First-principles data

Task: estimate the DFT (PBE) result for an atomically thin sheet of BiSbSeTe2.
Answer: calculated smallest direct gap 0.894 eV

Q: What does WC give for Pb6S3Se2Te in P4/mmm, #123 (pressure: 0.5 GPa)?
A: The calculated band gap is 0.00 eV.

Q: What does optB88-vdW give for Heusler InMgNi2 in Fm-3m, #225?
A: The volume is 14.7 Å³/atom.

Task: estimate the DFT (PBEsol) result for Al2As3B in P3m1, #156.
Answer: density 4.042 g/cm³, mean distance to the nearest neighbour 2.267 Å, lattice constant a 3.801 Å, lattice constant c 9.509 Å and mean distance from the Al site to its 4 nearest neighbours 2.405 Å

Task: estimate the rigid-ion Morse (force field) result for O6SiSnZn2 in R3, #146.
Answer: volume 10.1 Å³/atom

Q: What does DFT (PBE) give for an atomically thin sheet of GaInSe2 (uniaxial strain ε_yy = +1.6%, y in-plane and ⊥ shortest lattice vector) (remark: doubtful)?
A: The electron affinity is 4.51 eV.

Q: What does DFT (PBEsol) give for S2SeTeZn4 in P3m1, #156 (P3m1 atomic arrangement with 30% mixed pairs)?
A: The formation energy is -0.62 eV/atom.

Q: What does DFT-LDA give for FeMnW2 in P4/mmm, #123 (in the V2MnFe lattice)?
A: The density of states within about 0.2 eV of the Fermi level is 1.140 states/eV per atom, the spin polarisation near the Fermi level is 26.56 % and the largest spin moment on one atom is 1.281 μB.

Task: estimate the SevenNet-0+D3(BJ) (machine-learned potential) result for AlGaO6W in P-421m, #113.
Answer: volume 10.3 Å³/atom

Q: What does PET-OMAD-S (machine-learned potential) give for Bi5Sb3Te12 in Pm, #6?
A: The bulk modulus is 23 GPa.

Task: estimate the PET-OMat-S (machine-learned potential) result for AuNaTe in Cmcm, #63 (in the AgAuTe lattice) (remark: without LO-TO splitting).
Answer: highest zone-center phonon 132 cm-1

Q: What does DFT (PBEsol) give for Si4CGe3 in Amm2 (-1.6% uniaxial strain along [010])?
A: The energy relative to the unstrained cell is 2.413 meV/atom and the uniaxial stress, positive in tension is -2.671 GPa.

Q: What does DFT (PBE) give for AlGa5N6 in P31m, #157 (+2% [11-20] uniaxial strain)?
A: The mean transverse strain is -0.447 %.

Task: estimate the DFT (PBE) result for cadmium(II) telluride (+1% equibiaxial strain in (111)).
Answer: lattice constant a 6.647 Å, density 5.429 g/cm³, mean distance to the nearest neighbour 2.869 Å, shortest distance from Cd to its first shell of neighbours 2.869 Å, longest distance from Cd to its first shell of neighbours 2.881 Å and strain normal to the (111) plane -0.761 %
Measurements on unstrained CdTe (zincblende, F-43m) find a = 6.48 Å (300 K) and a density of 5.87 g/cm³.

Q: What does DFT (PBEsol) give for Al2O6PbZr in P4/mmm, #123?
A: The formation energy is -2.63 eV/atom.

Q: What does DFT (PBE) give for anatase hafnium(IV) oxide?
A: The volume is 13.9 Å³/atom.
In the lab, HfO2 (P21/c) shows a volume of 11.53 Å³/atom (diffraction).

Q: What does DFT-LDA give for Cd5S3Se2 in R3m, #160?
A: The electron effective mass is 0.09 m_e.

Q: What does DFT (PBE) give for Ge2NiPt in Pmc21, #26 (-3% [001] uniaxial strain)?
A: The volume is 15.4 Å³/atom.

Task: estimate the PBE+U result for Al4MnO7 in C2/c, #15.
Answer: volume 12.1 Å³/atom

Q: What does rigid-ion Morse (force field) give for titanium(IV) oxide in P3221, #154 (+0.75% equibiaxial strain in (0001))?
A: The volume is 19.3 Å³/atom.
In the lab, unstrained TiO2 (P42/mnm) shows a volume of 10.39 Å³/atom (300 K, diffraction).

Task: estimate the DFT (PBEsol) result for Mg2CdZnO4 in Pm (+1.6% biaxial strain in the (001) plane, other dimensions held) (remark: doubtful).
Answer: static dielectric constant 8.6

Q: What does DFT-LDA give for an atomically thin sheet of GeSe4Sn (+1.6% in-plane biaxial strain)?
A: The mean distance to the nearest neighbour is 2.584 Å, the height between the outermost atoms is 3.063 Å, the shortest distance from Sn to its first shell of neighbours is 2.679 Å and the longest distance from Sn to its first shell of neighbours is 2.691 Å.

Q: What does DFT (PBEsol) give for an atomically thin sheet of Ge2SSe?
A: The lattice constant a is 3.848 Å, the lattice constant b is 4.038 Å, the mean distance to the nearest neighbour is 2.443 Å, the height between the outermost atoms is 2.493 Å, the shortest distance from Ge to its first shell of neighbours is 2.371 Å and the longest distance from Ge to its first shell of neighbours is 2.640 Å.

Q: What does DFT (PBE) give for AlGa2NSb2 in I-4m2, #119 (-1% equibiaxial strain in (110))?
A: The density of states within about 0.2 eV of the Fermi level is 0.317 states/eV per atom, the energy relative to the unstrained cell is 1.072 meV/atom and the mean in-plane stress, positive in tension is -0.775 GPa.